At the DFT-r2SCAN level, orthorhombic Sr3ZrHf2O9 (#65) shows a formation energy of -3.68 eV per atom. At the HSE06@PBE level, the (001) surface of Rb5H4Cl (I4/mmm) (9.3 Å film) shows a calculated band gap of 3.46 eV. At the DFT-PBEsol level, a (100)-oriented orthorhombic ordered AlP0.6As0.4 surface (#44) (slab thickness = 7.9 Å) shows an ionization potential of 5.62 eV. At the DFT-r2SCAN level, V_S^0 in ullmannite NiSbS (24 atoms per supercell, pure elements as reference) shows a formation energy of 2.03 eV. When MoO3 (Pnma) is measured, the ionisation energy is 9.5 eV. At the DFT (LDA) level, an ultrathin sheet of MoO3-II (#11) (2-layer slab) shows an ionization potential of 8.73 eV. Measurements on Pd4S (P-421c) find a formation enthalpy of -67 kJ/mol, or -0.139 eV/atom (298 K). At the SevenNet-l3i5 (machine-learned potential) level, tetragonal Pd4S (#114) shows a formation energy of -0.18 eV per atom. According to DFT-PBE, the (101) surface of CuBi2 (I4/mcm) (11.0 Å film) (remark: doubtful) has a density of states within about 0.2 eV of the Fermi level of 0.457 states/eV per atom. At the DFT (LDA) level, rhombohedral ordered Sn0.5Ge2.5N4 (#166) shows a calculated widest gap near the Fermi level of 1.511 eV and a calculated gap between filled and empty levels of 1.511 eV. According to HSE06@PBE, Mg4SnPbO8 (F-43m) has a calculated gap between filled and empty levels of 2.448 eV. As measured, bulk Cd2P3I (Cc) has a band gap of 1.83 eV. According to DFT-PBEsol, a (001)-oriented monoclinic Cd2P3I surface (#15) (slab thickness = 11.1 Å) (remark: doubtful: the gap is so narrow that the bands may be crossed or inverted) has a calculated smallest direct gap of 0.183 eV. At the WC level, a (110)-oriented cubic ordered Ta0.5Nb0.5 surface (#221) (slab thickness = 13.9 Å) shows a density of states within about 0.2 eV of the Fermi level of 1.303 states/eV per atom. According to PBE0@PBE, rhombohedral CsKH6SnO6 (#146) has a calculated band gap of 5.93 eV.